Computed values

We ran HSE12s+SOC on wolframite-type ScTaO4 [P2/c] (-3% uniaxial strain along [010], other dimensions held) and found that its calculated band gap is 6.27 eV.

We ran TPSSh on half-Heusler ScRhTe (+2.25% biaxial strain in the (001) plane, other dimensions held) and found that its calculated band gap is 0.67 eV.

We ran evGW0@r2SCAN on Rb2TiCl6 [P-3m1] and found that its calculated band gap is 5.42 eV.

We ran HISS on BaCu2Bi2 [P4/nmm] and found that its calculated band gap is 0.00 eV.

We ran evGW0@r2SCAN on Cs2RbGaF6 [Fm-3m] and found that its calculated band gap is 10.59 eV.

As measured, unstrained ZrSe2 (P-3m1) has a band gap of 1.12 eV (single crystal, optical absorption). When ZrSe2 [R3m] (on the lattice of MoSe2) is calculated with r2SCAN+D3(BJ), the calculated band gap is 0.00 eV.

When ordered Si0.5Ge0.25Sn0.25 [Cm] is calculated with HSE06 hybrid DFT, the calculated band gap is 0.00 eV.

When CuMgZnAlS4 [I-4] is calculated with HSE06 hybrid DFT, the calculated band gap is 3.33 eV.

We ran DD-r2SCANH on ordered Rb0.5K0.5NaSe [P4mm] and found that its calculated band gap is 4.12 eV.

We ran HISS on Ga7P2N4Sb [R3m] and found that its calculated band gap is 0.00 eV.

We ran GGA-PBEsol on Nb2Cu3 [Immm] (on the lattice of Nb2Pd3) and found that its calculated band gap is 0.00 eV.

When Ga4SiO8 [C2/m] is calculated with r2SCAN meta-GGA, the calculated band gap is 3.41 eV.

When Cd2Sn2AsSb3 [C2] (+3% uniaxial strain along [100], other dimensions held) is calculated with GGA-PBEsol, the calculated band gap is 0.00 eV.

When palmierite-type Ba3P2O8 is calculated with r2SCAN meta-GGA, the calculated band gap is 5.94 eV.

When PtGaGe [F-43m] (on the lattice of CoGaGe) is calculated with HSE06 hybrid DFT, the calculated band gap is 0.00 eV.

When SrAg2PbGe [C2] is calculated with r2SCAN meta-GGA, the calculated band gap is 0.00 eV.

We ran HSE06 hybrid DFT on L21 MnCo2Sn (+2.25% shear strain between [110] and [001]) and found that its calculated band gap is 0.00 eV.

Experiment gives unstrained CdTiO3 (Pnma) a band gap of 2.8 eV (powder, diffuse reflectance). When CdTiO3 [Cmc21] (on the lattice of ZnTiO3) is calculated with HSE06 hybrid DFT, the calculated band gap is 3.88 eV.

When Bi2O2S [P-3m1] (-1% biaxial strain in the (0001) plane) is calculated with HSE06 hybrid DFT, the calculated band gap is 2.38 eV.

When Al6P5As [C222] is calculated with r2SCAN meta-GGA, the calculated band gap is 1.80 eV.

We ran DFT-LDA on K3AgBr2 [I4/mmm] and found that its calculated band gap is 1.68 eV.

When RbGaF4 [P4/mmm] is calculated with HSE06 hybrid DFT, the calculated band gap is 7.72 eV.

We ran HSEsol on CaLaNiCu [Amm2] (-4.5% uniaxial strain along [001], other dimensions held) and found that its calculated band gap is 0.00 eV.

When Ge2STe [R3m] is calculated with HSE06 hybrid DFT, the calculated band gap is 0.89 eV.

We ran HSE06 hybrid DFT on ordered K0.2Na0.8F [R-3m] and found that its calculated band gap is 8.28 eV.

We ran HSE06 hybrid DFT on Nb3C [Cmcm] (on the lattice of V3C) and found that its calculated band gap is 0.00 eV.

When MgSc2In [Fm-3m] is calculated with SCAN, the calculated band gap is 0.00 eV.

When AcSBr [P4/nmm] (+2.4% uniaxial strain along [001], other dimensions held) is calculated with HSE06 hybrid DFT, the calculated band gap is 4.17 eV.

When HfPb2SiO8 [I-4m2] is calculated with GGA-PBEsol, the calculated band gap is 0.95 eV.

When LaIrRh [Imma] is calculated with MS-B86bl, the calculated band gap is 0.00 eV.

When Hf3PtSe6Te2 [P2/m] is calculated with DFT-LDA, the calculated band gap is 0.00 eV.

We ran GGA-PBEsol on YCoH6 [R-3m] and found that its calculated band gap is 1.24 eV.